DFT results

formula; space group; case; method; result; experiment
CaAgI3; R-3c; temperature: 300; self-consistent phonons (a learned potential corrected by PBEsol, on DFT's structure as the potential relaxed it when warm); "minimum static SCPH frequency in the superlattice at room temperature with a PBEsol-corrected potential -8 cm^-1; static SCPH frequency of the lowest cell-doubling mode at room temperature with a PBEsol-corrected potential -4 cm^-1; static SCPH frequency of the lowest Γ-point optical mode at room temperature with a PBEsol-corrected potential -8 cm^-1; degree of anharmonicity σ at room temperature from SCPH, as relaxed with a machine-learning potential corrected to PBEsol 0.48; V_atom (300 K, SCPH, PBEsol-corrected machine-learned force field) 37.35 A^3/atom; vibrational Helmholtz free energy F_vib at room temperature from SCPH calculations with a PBEsol-corrected interatomic potential -92.2 meV per atom"; -
tetragonal LaIrGe₃; I4mm; -; phonons alone in r²SCAN, at 300 K; electron mean free path λ at room temperature (r2SCAN) 9.2 nm; -
1T-silicon ditelluride; -; -; r2SCAN meta-GGA; "theoretical density 5.33 g/cm^3; energy relative to competing phases 151 meV per atom; cohesive energy 3.02 eV per atom; electronic DOS g(EF) 0.52 per eV per atom"; SiTe2 (phase not stated): density 4.39 g/cm³
hexagonal InTaS₂; P6₃/mmc; -; r²SCAN+rVV10; mean atomic volume 20.1 A^3/atom; -
TiVRu2; Fm-3m; -; r2SCAN meta-GGA; mean atomic volume 13.9 A^3/atom; -
monoclinic Li₂Mg₂HfTeSe₄; C2/m; -; r2SCAN meta-GGA; calculated lowest direct bandgap 1.82 eV; -
trigonal BiTe₂; P3̄m1; -; r2SCAN meta-GGA; heat of formation -0.09 eV per atom; -
PNS2; P1; -; r²SCAN+rVV10; "theoretical density 2.35 g/cm^3; cohesive energy 3.77 eV per atom"; -
trigonal MgHfNb₂N₄; P3̄m1; -; r2SCAN meta-GGA; mean atomic volume 10.8 A^3/atom; -
orthorhombic SrSc₂S₄; Pnma; -; r2SCAN meta-GGA; heat of formation -2.31 eV per atom; -
monoclinic Sc₂Ti₂O₇; C2/m; -; r2SCAN meta-GGA; mean atomic volume 12.3 A^3/atom; -
trigonal La₄O₅Te; P3̄m1; -; r2SCAN meta-GGA; electron effective mass m* 1.06 m0; -
monoclinic NiRhP₃S; Pc; -; r2SCAN meta-GGA; mean atomic volume 14.4 A^3/atom; -
two-layer pseudowollastonite (calcium metasilicate); -; -; HSE06 hybrid DFT; low-frequency dielectric constant 9.6; static permittivity 6.82 (α, ceramic, microwave frequency)
hexagonal CaYCuAs₂; P6₃mc; -; r²SCAN, with a core hole; "average As 3d5/2 binding energy (core-hole method) 40.35 eV; ΔEB of As 3d5/2 (max − min over sites) 1.01 eV"; -
rhombohedral Bi₂CdSnO₆; R3; -; HSE06 hybrid DFT; magnetization M 0.00 μ_B/atom; -
rhombohedral Hg₃BO₃; R3̄; -; r²SCAN with independent particles and HSE06's gap; "independent-particle electronic dielectric constant 5.75; polarization-dependent absorption edge shift 0.02 eV; theoretical maximum solar cell efficiency for a film 500 nm thick 4.9 %; α at λ = 589 nm 0.00 per μm"; -
tetragonal CaLa₂AlN; P4/mmm; -; r2SCAN meta-GGA; magnetization M 0.00 μ_B/atom; -
CaZnSn; F-43m; -; HSE06, of the electrons alone, at long wavelengths; "optical anisotropy Δn 0.000; refractive index n 3.950"; -
tetragonal Li₂CaIr₂; I4/mmm; -; r2SCAN meta-GGA; heat of formation 0.14 eV per atom; -
KNi2Se2; I4/mmm; -; r²SCAN+rVV10; mean atomic volume 19.7 A^3/atom; volume 20.49 Å³/atom (diffraction)
β-tungsten monoboride; -; -; r2SCAN meta-GGA; mean atomic volume 10.3 A^3/atom; WB (I41/amd): volume 10.27 Å³/atom (diffraction)
cubic YIr₃C; Pm3̄m; -; DFT (PBEsol); mean atomic volume 14.4 A^3/atom; -
MoSBr; F-43m; -; r²SCAN+rVV10; calculated band-gap energy 1.12 eV; -